Computed values

According to PBE, δ-MoN (#186) (+1% [0001] uniaxial strain) has an electronic density of states near the Fermi level (within about 0.4 eV) of 0.421 states/eV per atom and an applied uniaxial stress (σ > 0 for tension) of 5.936 GPa. At the PBE+D3(BJ) level, Ag2MnSiO4 (#164) (biaxially strained by +1.5% in the (0001) plane) shows a total magnetic moment per atom of 0.34 μ_B/atom. According to CHGNet 0.3.0 (machine-learned potential), Ag2PdSn (Pm) (-0.5% biaxial strain in the (100) plane) (remark: doubtful: it relaxed to a cell whose proportions differ from the given one's by over 8%) has a mean atomic volume of 18.7 Å³ per atom. According to LDA, AgCuS (#63) (biaxially strained by -3.6% in the (010) plane) (remark: doubtful: it relaxed to a cell whose proportions differ from the given one's by over 8%) has a mean atomic volume of 15.7 Å³ per atom. In the lab, unstrained AgCuS (Cmcm) shows a volume of 18.00 Å³/atom (diffraction).